CsCd(SCN)3 (P21/c): calculated and measured properties

Volume
- calculated, r²SCAN: 22.5 Å³/atom
- experiment: 21.99 Å³/atom (diffraction)